Simulation summary

rock-salt hafnium(IV) carbide (space group No. 225) (ε_[001] = -3%, uniaxial) was studied in DFT-PBEsol, where its density of states within about 0.2 eV of the Fermi level equals 0.138 states/eV per atom, its energy relative to the unstrained cell equals 19.16 meV/atom and its uniaxial stress, positive in tension equals -17.60 GPa.
Within PET-OMat-S (machine-learned potential), SrPtAs (space group No. 194) (ε_[1-100] = -2.4%, uniaxial) is found to have an energy relative to the unstrained cell of 3.000 meV/atom and a uniaxial stress, positive in tension of -1.653 GPa.
Within DFT (r2SCAN), LaIrGe (space group No. 109) (ε_[001] = -1.6%, uniaxial) is found to have a volume of 22.7 Å³/atom.
In5GaPAs5 (space group No. 156) (+0.75% (0001) biaxial strain) was studied in DFT-PBEsol, where its energy relative to the unstrained cell equals 1.097 meV/atom and its mean in-plane stress, positive in tension equals 0.895 GPa.
MgZn3O4 (space group P3m1) was studied in DFT-PBE (remark: doubtful), where its mean electronic relative permittivity equals 4.389 and its long-wavelength refractive index (mean over directions) equals 2.095.
Ge4SSe2Te (space group No. 6) was studied in optB88-vdW, where its volume equals 26.0 Å³/atom.
Within PW91, Cu7In3 (space group No. 5) is found to have a density of states within about 0.2 eV of the Fermi level of 0.264 states/eV per atom.
WIrO6 (space group No. 123) (ε_[001] = -1.2%, uniaxial) was studied in DFT (r2SCAN), where its lattice constant a equals 5.359 Å, its lattice constant c equals 3.731 Å, its density equals 7.317 g/cm³, its mean distance to the nearest neighbour equals 1.878 Å, its shortest distance from W to its first shell of neighbours equals 1.865 Å and its longest distance from W to its first shell of neighbours equals 1.890 Å.
Within DFT (r2SCAN), Ta2Si4C5 (space group No. 166) (at 1.5 GPa) is found to have a density of states within about 0.4 eV of the Fermi level of 0.165 states/eV per atom.
A two-dimensional (2D) nanosheet of copper tungsten sulfide (+1% equibiaxial in-plane strain) was studied in WC, where its calculated band gap equals 1.57 eV.
Within PET-OMat-S (machine-learned potential), PtCuAl (space group No. 216) is found to have a volume of 15.9 Å³/atom.
Y2ScAlN4 (space group No. 10) was studied in RPBE, where its volume equals 12.7 Å³/atom.
spinel MgV2O4 (space group No. 227) was studied in DFT-PBEsol (remark: not the ground state; doubtful: it includes the strain energy of another functional's geometry), where its energy relative to the Imma structure equals -68.28 meV/atom.
Within DFT-PBE, Ga4AlPAs4 (space group No. 8) (+2.25% (001) biaxial strain) is found to have a mean electron mass of 0.06 m_e.
Sb2Sr2CaFe2O8 (space group I4/mmm) was studied in PBE+D3(BJ), where its lattice constant a equals 3.670 Å, its lattice constant c equals 30.76 Å, its density equals 5.600 g/cm³ and its mean distance to the nearest neighbour equals 2.107 Å.
Within DFT-PBEsol, GeSc2Te4 (space group I-4m2) is found to have a density of 5.708 g/cm³, a mean distance to the nearest neighbour of 2.884 Å, a lattice constant a of 5.826 Å, a lattice constant c of 11.54 Å and a mean distance from the Sc site to its 6 nearest neighbours of 2.902 Å.
InAl5P6 (space group Cm) was studied in DFT (r2SCAN), where its hole mass (harmonic mean over directions) equals 0.358 m_e.
Within WC, KMnH3 (space group Pm-3m) (no spin) is found to have a calculated band gap of 0.00 eV.
rutile tin(IV) oxide (space group No. 136) was studied in PET-MAD-S 1.6 (machine-learned potential), where its elastic constant C44 equals 98.69 GPa, its Poisson's ratio (Hill average) equals 0.290, its longitudinal speed of sound in a polycrystal equals 6.943 km/s, its transverse speed of sound in a polycrystal equals 3.777 km/s and its elastic Debye temperature equals 546.7 K. As measured, it has a C44 of 103.7 GPa (single crystal), a Poisson's ratio of 0.29 (single crystal, Voigt-Reuss-Hill average of ultrasonic elastic constants), a longitudinal speed of sound of 7.062 km/s (rutile, 298 K, Hill average from single-crystal constants, ultrasonic pulse), a transverse speed of sound of 3.84 km/s (rutile) and a Debye temperature of 563 K (rutile).
Fe3Ni5 (space group No. 25) was studied in DFT-PBE, where its lattice constant a equals 2.515 Å, its lattice constant b equals 7.055 Å, its lattice constant c equals 5.081 Å, its density equals 8.491 g/cm³ and its mean distance to the nearest neighbour equals 2.490 Å.
A two-dimensional (2D) nanosheet of ordered In0.5Ga0.5Se (in the InGaS2 lattice) was studied in DFT-PBE (remark: doubtful), where its ionization energy equals 5.07 eV.
Within MACE-MPA-0 (machine-learned potential), CdHgPCl (space group No. 25) (+1.2% (010) biaxial strain) is found to have a lowest optical phonon at the zone centre (negative if imaginary) of 45.81 cm⁻¹.
Within DFT-PBE, PtPd2NiGe4 (space group No. 6) is found to have an energy of formation of -0.41 eV/atom.
Within MACE-MPA-0 (machine-learned potential), SrZnHf2O6 (space group No. 123) is found to have a volume of 13.9 Å³/atom.
Na4Ag2SbAs (space group No. 38) was studied in HSE06@PBE, where its calculated band gap equals 1.14 eV.
Within SevenNet-0 (machine-learned potential), Sc4O3S3 (space group No. 10) is found to have a volume of 15.8 Å³/atom.
BaPbAsI (space group No. 25) was studied in DFT-PBE (remark: doubtful: the gap is so narrow that the bands may be crossed or inverted), where its calculated smallest direct gap equals 0.829 eV.
Within DFT-PBEsol, TaVCN (space group R3m) is found to have a volume of 9.8 Å³/atom.
RuCo3Si4 (space group R3) was studied in DFT-PBEsol, where its volume equals 11.2 Å³/atom.
Within non-SCC DFTB (tight binding), 2H-carborundum (ε_[0001] = -0.5%, uniaxial) is found to have an energy relative to the unstrained cell of 0.425 meV/atom and a uniaxial stress, positive in tension of -2.609 GPa.
Within DFT (r2SCAN), ordered Cd0.5Zn0.5Te (space group No. 156) (at 3 GPa) is found to have a calculated smallest direct gap of 1.501 eV.
CdMn3Te4 (space group No. 160) (+1.6% (0001) biaxial strain) was studied in DFT-PBE, where its net moment equals 1.88 μB/atom.